PET-OMat-S (machine-learned potential) gives Co3 Cu2 In3 [No. 189] a formation energy per atom of 0.27 eV atom⁻¹.

SevenNet-0 (machine-learned potential) gives Cu1 I5 Na4 [No. 166] a formation energy per atom of -1.10 eV atom⁻¹.

r²SCAN predicts that Ti4RuFe3 [I4/mmm] (I4/mmm order with 42% unlike pairs) has a formation energy per atom of -0.38 eV atom⁻¹.

r²SCAN predicts that Se4 Sn1 Zn3 [No. 139] has a formation energy per atom of -0.46 eV atom⁻¹.

DFT-LDA predicts that TaMoCo5Ni [P4/mmm] (remark: doubtful: it includes the strain energy of another functional's geometry) has a formation energy per atom of -0.23 eV atom⁻¹.

MACE-MPA-0 (machine-learned potential) predicts that Ir5 Ni3 [No. 119] has a formation energy per atom of 0.04 eV atom⁻¹.

r²SCAN predicts that Al4 As2 Ga1 Sb3 [No. 119] has a formation energy per atom of -0.34 eV atom⁻¹.

BEEF-vdW predicts that L21 Co₂FeSi has a formation energy per atom of -0.35 eV atom⁻¹. As measured, it has a formation enthalpy of -154 kJ/mol (powder, 298 K, high-temperature direct synthesis calorimetry).

r²SCAN predicts that As1 Ba1 Na6 [No. 166] has a formation energy per atom of -0.16 eV atom⁻¹.

SevenNet-l3i5 (machine-learned potential) predicts that Cd1 Ge1 Rb2 [No. 63] has a formation energy per atom of -0.12 eV atom⁻¹.

HSE predicts that H6 Pd1 Rb2 [No. 225] has a formation energy per atom of -0.27 eV atom⁻¹.

AM05 predicts that Mo1 O5 Sr2 [No. 107] has a formation energy per atom of -2.58 eV atom⁻¹.

GGA-PBEsol gives Pd3 Sn1 [No. 225] a formation energy per atom of -0.48 eV atom⁻¹.

rVV10 predicts that S3 V1 [No. 2] has a formation energy per atom of -0.75 eV atom⁻¹.

DFT-LDA predicts that luzonite Cu₃AsS₄ (remark: doubtful: it includes the strain energy of another functional's geometry) has a formation energy per atom of -0.31 eV atom⁻¹. When Cu3AsS4 (phase not stated) is measured, the formation enthalpy is -172.2 kJ/mol (298 K, EMF).

r²SCAN gives As1 Ga2 In2 P3 [No. 160] a formation energy per atom of -0.41 eV atom⁻¹.

r²SCAN gives Ca2HfNb3Ir4 [C222] a formation energy per atom of -0.65 eV atom⁻¹.

GGA-PBEsol predicts that Bi2 Li1 Na1 Te4 [No. 74] (ordered, space group Imma, 46% unlike pairs) has a formation energy per atom of -0.51 eV atom⁻¹.

N12 predicts that In4 N3 P1 [No. 8] has a formation energy per atom of 0.21 eV atom⁻¹.

N12 predicts that Li3NpO4 [Fmmm] (remark: doubtful: it includes the strain energy of another functional's geometry) has a formation energy per atom of -2.41 eV atom⁻¹.

RPA@r2SCAN predicts that Nb4Ga3 [P6/mmm] (remark: doubtful: it includes the strain energy of another functional's geometry) has a formation energy per atom of -0.30 eV atom⁻¹.

DFT-LDA predicts that Hf1 Re1 Se4 [No. 65] (remark: doubtful: it includes the strain energy of another functional's geometry) has a formation energy per atom of -0.46 eV atom⁻¹.

MACE-MPA-0 (machine-learned potential) gives Cu3 Mn1 Ti4 [No. 123] a formation energy per atom of -0.14 eV atom⁻¹.

MACE-MPA-0 (machine-learned potential) predicts that Ga1 Pt1 Ti1 [No. 194] has a formation energy per atom of -0.84 eV atom⁻¹.

r²SCAN gives TaCrIr6 [P4/mmm] a formation energy per atom of -0.46 eV atom⁻¹.

r²SCAN gives HgMg4S3Se2 [Imm2] a formation energy per atom of -1.28 eV atom⁻¹.

MACE-MPA-0 (machine-learned potential) gives μ-phase Ta₇Fe₆ a formation energy per atom of -0.18 eV atom⁻¹.

SCAN gives Mg6 Pt1 Rh2 [No. 164] (remark: doubtful: it includes the strain energy of another functional's geometry) a formation energy per atom of -0.57 eV atom⁻¹.

r2SCAN+D3(BJ) gives Ag1 Al1 P2 S5 Se1 [No. 1] a formation energy per atom of -0.57 eV atom⁻¹.

GGA-PBEsol predicts that Ag1 Co2 Zr2 [No. 71] has a formation energy per atom of -0.23 eV atom⁻¹.

rev-vdW-DF2 predicts that As8 S5 Se1 Te6 [No. 6] has a formation energy per atom of -0.11 eV atom⁻¹.

SOGGA gives Sr4Al5La [P4/mmm] a formation energy per atom of -0.10 eV atom⁻¹.